DFT (PBEsol) predicts that triclinic N8NbO4Si7 in P1 (close dopant pair) (remark: doubtful: the cell isn't fully relaxed) has a calculated max. energy gap near EF of 2.106 eV and a calculated highest occupied to lowest unoccupied eigenvalue gap of 0.836 eV.
evGW0@r2SCAN predicts that Ir substituting for Rh in CaAgRhH6 in F-43m (1 in 4) has a calculated max. energy gap near EF of 3.913 eV and a calculated highest occupied to lowest unoccupied eigenvalue gap of 3.913 eV.
DFT (r2SCAN) gives a Ge_P center in hexagonal lanthanum phosphate (1 out of 6) a calculated max. energy gap near EF of 5.462 eV and a calculated highest occupied to lowest unoccupied eigenvalue gap of 0.000 eV. When undoped LaPO4 (P21/c) is measured, the band gap is 8.7 eV.
HISS predicts that a Sb_Bi center in tetragonal bismuth molybdenum oxide (Bi2MoO6) in P4_2/mnm (1 out of 8) has a calculated max. energy gap near EF of 2.257 eV and a calculated highest occupied to lowest unoccupied eigenvalue gap of 2.257 eV. In the lab, undoped Bi2MoO6 (aurivillius, Pca21) shows a band gap of 2.7 eV.
r2SCANh predicts that tetragonal silver indium sulfide has a calculated max. energy gap near EF of 1.408 eV and a calculated highest occupied to lowest unoccupied eigenvalue gap of 1.408 eV. In the lab, it shows a band gap of 1.87 eV (chalcopyrite, direct).
hybrid DFT (HSE06) gives Si substituting for As (site 4 of 4) in Ga7AlP4As4 in P3m1 (1 in 12) a calculated max. energy gap near EF of 1.312 eV and a calculated highest occupied to lowest unoccupied eigenvalue gap of 0.000 eV.
HSE12 gives trigonal C6K2N6Pt in P-31m a calculated max. energy gap near EF of 7.818 eV and a calculated highest occupied to lowest unoccupied eigenvalue gap of 7.818 eV.
hybrid DFT (HSE06) predicts that a Ni_Mn center in orthorhombic barium manganese fluoride (BaMnF4) in Cmc2_1 (1 out of 4) (remark: not the ground state) has a calculated max. energy gap near EF of 4.571 eV, a calculated highest occupied to lowest unoccupied eigenvalue gap of 4.571 eV, a cell spin magnetic moment of 17 μ_B and a highest spin moment of any atom of 4.425 μ_B.
DD-r2SCANH gives Sb substituting for P (site 2 of 3) in SrP2 in P21/c (1 in 24) a calculated max. energy gap near EF of 1.557 eV and a calculated highest occupied to lowest unoccupied eigenvalue gap of 1.557 eV. As measured, undoped SrP2 (P21/c) has a band gap of 1.3 eV (UV-vis spectroscopy).
DFT (PBEsol) gives a V_Te^{0} center (6-fold site) in a sheet of Bi2S3Sb2Te3 (20-atom host supercell) a calculated max. energy gap near EF of 0.433 eV and a calculated highest occupied to lowest unoccupied eigenvalue gap of 0.057 eV.
hybrid DFT (HSE06) predicts that a Sb_As^{0} center (site 1 of 2) in rhombohedral Al5As2PSb2 in R3m (70-atom host supercell) has a calculated max. energy gap near EF of 1.243 eV and a calculated highest occupied to lowest unoccupied eigenvalue gap of 1.243 eV.
hybrid DFT (HSE06) predicts that a Sn_Te center (4-fold site) in rhombohedral O9Te4 in R-3 (1 out of 8) has a calculated max. energy gap near EF of 3.613 eV and a calculated highest occupied to lowest unoccupied eigenvalue gap of 3.613 eV.
AM05 predicts that Br substituting for Cl in PbFCl-type CaHCl in P4/nmm (1 in 16) has a calculated max. energy gap near EF of 3.825 eV and a calculated highest occupied to lowest unoccupied eigenvalue gap of 3.825 eV.
GW (G0W0 from r2SCAN) predicts that a S_O center (site 4 of 11) in triclinic Ca5Ge3O11 in P-1 (1 out of 22) has a calculated max. energy gap near EF of 5.827 eV and a calculated highest occupied to lowest unoccupied eigenvalue gap of 5.827 eV.
PBE0+SOC predicts that monoclinic Ag2CdSe3SiTe in Cm has a calculated max. energy gap near EF of 1.869 eV and a calculated highest occupied to lowest unoccupied eigenvalue gap of 1.869 eV.
hybrid DFT (HSE06) predicts that an O_i^{0} center in monoclinic Pb2S2SeSn in Pm (24-atom host supercell) has a calculated max. energy gap near EF of 0.903 eV and a calculated highest occupied to lowest unoccupied eigenvalue gap of 0.903 eV.
hybrid DFT (HSE06) gives monoclinic As3Ga2In2P in Pm a calculated max. energy gap near EF of 0.876 eV and a calculated highest occupied to lowest unoccupied eigenvalue gap of 0.876 eV.
r2SCAN+SOC gives cubic magnesium hafnium oxide (Mg2HfO4) in Fd-3m a calculated max. energy gap near EF of 5.215 eV and a calculated highest occupied to lowest unoccupied eigenvalue gap of 5.215 eV.
hybrid DFT (HSE06) predicts that a Mg_Mn^{0} center in rhombohedral C2MgMnO6 in R-3 (40-atom host supercell) has a calculated max. energy gap near EF of 5.562 eV, a calculated highest occupied to lowest unoccupied eigenvalue gap of 5.562 eV, a cell spin magnetic moment of 15 μ_B and a highest spin moment of any atom of 4.495 μ_B.
HSE06+SOC predicts that a sheet of cobalt(III) chloride (CoCl3) has a calculated max. energy gap near EF of 3.570 eV and a calculated highest occupied to lowest unoccupied eigenvalue gap of 3.570 eV.
hybrid DFT (HSE06) predicts that a Pt_Cu center in cubic copper nitride (1 out of 24) has a calculated max. energy gap near EF of 0.506 eV and a calculated highest occupied to lowest unoccupied eigenvalue gap of 0.000 eV. Experimentally, undoped Cu3N (anti-ReO3, Pm-3m) has an optical gap of 1.92 eV (UV-vis absorption).
optB86b-vdW gives tetragonal Br4Cl2Cs2Po in I4/mmm a calculated max. energy gap near EF of 2.809 eV and a calculated highest occupied to lowest unoccupied eigenvalue gap of 2.809 eV.
DFT (LDA) predicts that Mg2Pb5S4Se3 in Cm has a calculated max. energy gap near EF of 0.373 eV and a calculated highest occupied to lowest unoccupied eigenvalue gap of 0.373 eV.
HISS gives Na substituting for Sn in cubic BaSnO3 in Pm-3m (1 in 8) a calculated max. energy gap near EF of 3.832 eV, a calculated highest occupied to lowest unoccupied eigenvalue gap of 0.000 eV, a cell spin magnetic moment of 3 μ_B and a highest spin moment of any atom of 0.304 μ_B. Measurements on undoped BaSnO3 (cubic perovskite, Pm-3m) find a band gap of 2.95 eV (single crystal, optical transmission).